MACE-MPA-0 (machine-learned potential) predicts that As3 K3 Mg1 O12 Zn2 (C2) has a mean atomic volume of 18.1 Å^3/atom. mBEEF predicts that Rb2MgMnF6 (P4/mmm) (remark: not the ground state) has a mean atomic volume of 14.6 Å^3/atom. DFT (r2SCAN) predicts that Ag3 Ti4 (I4/mmm) has a mean atomic volume of 17.1 Å^3/atom. SG4 predicts that Cd6S5Se (C222) has a mean atomic volume of 25.4 Å^3/atom. WC predicts that ScAl2B3N6 (P31m) has a mean atomic volume of 8.8 Å^3/atom. PET-OMat-S (machine-learned potential) predicts that B2 Sc2 Ta1 (C2/c) has a mean atomic volume of 16.4 Å^3/atom. DFT (PBEsol) predicts that Ge1 N2 Sr6 (C2/m) has a mean atomic volume of 30.6 Å^3/atom. B3LYP gives Al1 La1 S3 (R-3c) a mean atomic volume of 21.2 Å^3/atom. hybrid DFT (HSE06) predicts that SrMgZn2Si2 (C2/m) has a mean atomic volume of 20.4 Å^3/atom. DFT (r2SCAN) predicts that Ag1 Pd4 Sn1 (R3) has a mean atomic volume of 16.0 Å^3/atom. hybrid DFT (HSE06) predicts that Ga1 Ir4 Mo1 Rh2 (P4/mmm) has a mean atomic volume of 14.0 Å^3/atom. HISS predicts that ordered Zr0.5Ti0.5GeTe (P4mm) has a mean atomic volume of 20.1 Å^3/atom. DFT (r2SCAN) gives ordered Ga0.25Al0.75As0.5Sb0.25P0.25 (Pm) a mean atomic volume of 23.7 Å^3/atom. DFT (r2SCAN) gives Hf2 O12 Y4 Zr1 (P1) a mean atomic volume of 13.1 Å^3/atom. PET-OMAD-S (machine-learned potential) predicts that Sn1 V4 W4 (Imm2) has a mean atomic volume of 15.0 Å^3/atom. DFT (PBEsol) predicts that Ca1 H1 P1 Zn1 (P63mc) has a mean atomic volume of 16.1 Å^3/atom. DFT (PBEsol) predicts that Mo8 Ta1 W3 (Immm) has a mean atomic volume of 15.6 Å^3/atom. DFT (PBEsol) gives CrCoIr2 (P4/mmm) a mean atomic volume of 12.4 Å^3/atom. DFT (PBEsol) predicts that As2 Sc1 Zn2 (P-3m1) has a mean atomic volume of 18.5 Å^3/atom. DFT (PBEsol) predicts that Ag2AuIn (Imm2) has a mean atomic volume of 17.8 Å^3/atom. MACE-MPA-0+D3(BJ) (machine-learned potential) gives dehydroxylated pyrophyllite (Al2Si4O11) (P-1) a mean atomic volume of 13.2 Å^3/atom. Experiment gives Al2Si4O11 (P-1) a volume of 13.02 Å³/atom (diffraction). PET-OMat-S+D3(BJ) (machine-learned potential) gives Ba2Cu2TeSe2 (P-1) a mean atomic volume of 27.5 Å^3/atom. r2SCAN+D3(BJ)-ATM gives Mo6Ag (Fmmm) a mean atomic volume of 15.7 Å^3/atom. r2SCAN+D3(BJ) gives Br3 Ca1 Cs1 (Cmcm) a mean atomic volume of 35.2 Å^3/atom. LAK predicts that ordered CaPb2Se1.5S1.5 (Pmmm) has a mean atomic volume of 28.3 Å^3/atom. DFT (PBEsol) gives Al2SiO5 (Cmcm) a mean atomic volume of 9.3 Å^3/atom. Experiment gives Al2SiO5 (P-1) a volume of 9.13 Å³/atom (diffraction). DFT (PBEsol) gives Lu2 S2 Te1 (Immm) (remark: doubtful: it relaxed to a cell whose proportions differ from the given one's by over 8%) a mean atomic volume of 27.2 Å^3/atom. DFT (r2SCAN) gives PrLiIn5 (P4/mmm) a mean atomic volume of 24.8 Å^3/atom. DFT (r2SCAN) gives Li3BiO4 (I-43m) a mean atomic volume of 10.2 Å^3/atom. DFT-LDA predicts that In1 Ni1 Sn1 (F-43m) has a mean atomic volume of 18.7 Å^3/atom. PET-OMat-S (machine-learned potential) gives Ir5 Pd1 (P4/mmm) a mean atomic volume of 14.6 Å^3/atom. EAM (force field) gives Al3 Cu5 Pt4 Ta2 Ti2 (Fmm2) (remark: doubtful: it relaxed to a cell whose proportions differ from the given one's by over 8%) a mean atomic volume of 14.5 Å^3/atom.